In the lab, Ge (Fd-3m) shows a volume of 22.63 Å³/atom (diffraction). Calculations on hexagonal-diamond Ge (P63/mmc) with Tersoff (force field) yield a cell volume per atom of 22.6 Å^3/atom. With r2SCAN, we obtain for Hg substituting for Cu (HgCu) in Cu2ZnSnS4 (copper zinc tin sulfide) (I-42m) (1 in 8) a unit-cell parameter a of 5.480 Å, a lattice parameter c of 10.92 Å, an average bond length at the dopant site (4 nearest neighbors) of 2.540 Å and a ΔV_atom/V_atom of 3.526 %. With sX-LDA, we obtain for a thin (110)-oriented layer of AgBSe2 (about 8 Å thick (on the ordered crystal's own axes)) a calculated direct band gap of 2.304 eV. When CuInSnS4 (alloy, Fd-3m) is measured, the band gap is 1.58 eV (80 K, photoluminescence). With LDA, we obtain for spinel CuInSnS4 (Imma) a calculated largest gap near E_F of 0.384 eV and a calculated electronic gap between occupied and empty levels of 0.384 eV. Calculations on Pd4Cu3Al2 (P-3m1) with PET-OMat-S (machine-learned potential) yield a cell volume per atom of 13.8 Å^3/atom. With optB88-vdW, we obtain for Pb4Cd2Se5Te (P-3m1) a formation energy per atom of -0.56 eV per atom. With PBEsol+DMFT, we obtain for the (100) VPd5Au2 surface (I4/mmm) (3.9 Å film) a largest lasting magnetic moment of any d shell in the paramagnetic regime of 1.104 μ_B, a largest instantaneous d-shell magnetic moment of 2.049 μ_B and a mass enhancement factor of 1.730. With LDA, we obtain for Ag substituting for Zn (AgZn) (site 2 of 3) in Ca2Pt3PdZn4 (C222) (1 in 12) a DOS near E_F (about ±0.4 eV) of 0.288 states/eV per atom. With r²SCAN+rVV10, we obtain for Cl substituting for As in NiAs-type AlAs (P63/mmc) (1 in 18) a substitution energy of -1.16 eV. With r2SCAN, we obtain for Li substituting for W (LiW) in WAs2 (tungsten diarsenide) (C2/m) (1 in 12) a DOS near E_F (about ±0.4 eV) of 0.348 states/eV per atom. Experimentally, Cu2O (cuprite, Pn-3m) has an electron affinity of 3.3 eV (approximate). Calculations on the (101) facet of Cu2O (copper(I) oxide) (P4_32_12) (7.0 Å film) with PBEsol (remark: doubtful: the cells may differ in a second way, such as a distortion that only some of them made, so their differences needn't come from the stated change) yield a CBM depth below vacuum of 4.57 eV. With vdW-DF2, we obtain for Ti3CoNi2 (Immm) a calculated band-gap energy of 0.00 eV. Calculations on Sr2Pd2In3 (C2/m) with HSEsol yield a DOS near E_F (about ±0.2 eV) of 0.391 states/eV per atom. With r2SCAN, we obtain for Hg substituting for Ga (HgGa) (site 2 of 3) in Ag3Ga2AlSe6 (I-4) (1 in 4) a unit-cell parameter a of 5.995 Å, a lattice parameter c of 33.74 Å, an average bond length at the dopant site (4 nearest neighbors) of 2.650 Å and a ΔV_atom/V_atom of 1.921 %. With SevenNet-0 (machine-learned potential), we obtain for WVO4 (Pmn2_1) (remark: doubtful: it relaxed to a cell whose proportions differ from the given one's by over 8%) a cell volume per atom of 11.6 Å^3/atom. Calculations on Ga substituting for Si (GaSi) (site 10 of 10) in SnSi10C (Pm) (1 in 40) with r2SCAN yield a substitution energy of 0.50 eV. Calculations on the (001) surface of Mo3Pd2N (P4132) (10.2 Å film) with TASK yield a DOS near E_F (about ±0.2 eV) of 0.545 states/eV per atom. Calculations on the (11-20) rhombohedral LaNiO3 surface (8.1 Å film) with PBEsol (remark: doubtful) yield a surface energy σ of 1.21 J/m2. Calculations on a neutral Pd antisite on the Sc site (PdSc) in Sc2PdCu (Fm-3m) (32-atom cell, from the pure elements) with PBEsol yield an E_f of 0.21 eV. With PBEsol, we obtain for CdIn2Sn6 (Immm) a mass density of 7.590 g/cm^3, an average nearest-neighbour interatomic distance of 3.273 Å, a unit-cell parameter a of 4.588 Å, a cell length b of 10.01 Å, a lattice parameter c of 10.05 Å and an avg. distance from In to its 12 NNs of 3.322 Å. Calculations on Ca4Ag2AuBi (R-3m) with r2SCAN yield a formation energy per atom of -0.61 eV per atom. Calculations on the (010) surface of Al2Ge2O7 (P21/c) (14.4 Å film) with HSEsol yield a calculated direct band gap of 4.917 eV. Calculations on Y4Pt6ZnPdCd4 (Cm) with vdW-DF2 (remark: doubtful: it includes the strain energy of another functional's geometry) yield a formation energy per atom of -0.80 eV per atom. With PBEsol, we obtain for C substituting for N in Ni3N (P6322) (1 in 6) a DOS near E_F (about ±0.4 eV) of 0.723 states/eV per atom.